Simulation summary

PET-MAD-S 1.6 (machine-learned potential) run on fluorite-type cobalt disilicide in Fm-3m, +0.8% (110) biaxial strain finished: V/N = 12.6 Å³/atom; vs lab value: unstrained CoSi2 (Fm-3m): volume 12.87 Å³/atom (diffraction)
PBE run on SnMoO4 in Cmmm, +1.5% (001) biaxial strain finished: V/N = 12.5 Å³/atom
PBEsol run on Ga6PAs2Sb3 in Pm, uniaxial strain ∥ [010]: +0.5% finished: V/N = 25.2 Å³/atom
MACE-MPA-0 (machine-learned potential) run on Ti3Co3Ge2Si in P-62m, -0.5% (0001) biaxial strain finished: V/N = 13.5 Å³/atom
PBEsol run on purple plague (Al2Au) in Fm-3m finished: V/N = 18.0 Å³/atom; vs lab value: volume 18.00 Å³/atom (diffraction)
PET-OMat-S (machine-learned potential) run on ferroelectric lithium niobate in R3c finished: V/N = 11.1 Å³/atom; vs lab value: volume 10.62 Å³/atom (293 K, diffraction)
PBE run on InBSb2 in R3m finished: V/N = 26.7 Å³/atom
BLYP run on SnSiO4 in F-43m finished: V/N = 23.2 Å³/atom
r2SCAN run on HfMn6Sn6 in P6/mmm, uniaxial strain ∥ [0001]: +1.5% (remark: doubtful) finished: V/N = 19.0 Å³/atom
PBE run on MgZnTe2 in P3m1 finished: V/N = 32.0 Å³/atom
PBE run on δ-tungsten carbide, under 4 GPa finished: V/N = 10.4 Å³/atom; vs lab value: WC (P-6m2) at ambient pressure: volume 10.32 Å³/atom (diffraction)
PBE run on IrPt2NiSi4 in Pm, at 8 GPa finished: V/N = 13.8 Å³/atom
LAK run on Sc2YAlO6 in R3 finished: V/N = 11.5 Å³/atom
PET-OMat-S (machine-learned potential) run on YLuSi2O7 in C2/m finished: V/N = 13.0 Å³/atom
PET-OMat-S (machine-learned potential) run on zirconia (ZrO2) in Pca21 finished: V/N = 11.6 Å³/atom; vs lab value: volume 11.28 Å³/atom (diffraction)
PBEsol run on Li2TaNbO6 in C2 finished: V/N = 11.9 Å³/atom
PBE run on NbSe2F in Amm2 finished: V/N = 28.1 Å³/atom
SevenNet-l3i5 (machine-learned potential) run on In3AlB2N6 in Cm, under 2.5 GPa finished: V/N = 11.2 Å³/atom
PBE run on half-Heusler MgPtSb finished: V/N = 21.3 Å³/atom
AM05 run on TaNbN2 in Pmm2, under 6 GPa finished: V/N = 10.4 Å³/atom
Vashishta (force field) run on orthorhombic tridymite (silica) in C2221, +1% (001) biaxial strain finished: V/N = 14.6 Å³/atom; vs lab value: unstrained SiO2 (C2221): volume 15.08 Å³/atom (diffraction)
CHGNet 0.3.0 (machine-learned potential) run on weberite-type Y3TaO7 in C2221 finished: V/N = 13.7 Å³/atom; vs lab value: volume 13.17 Å³/atom (diffraction)
PET-OMAD-S+D3(BJ) (machine-learned potential) run on Cs2AgSbCl6 double perovskite in Fm-3m, +2% biaxial strain in the (110) plane finished: V/N = 29.0 Å³/atom; vs lab value: unstrained Cs2AgSbCl6 (Fm-3m): volume 30.32 Å³/atom (213 K, diffraction)
PBEsol run on LuScSi2O7 in C2, +3.6% (100) biaxial strain finished: V/N = 12.4 Å³/atom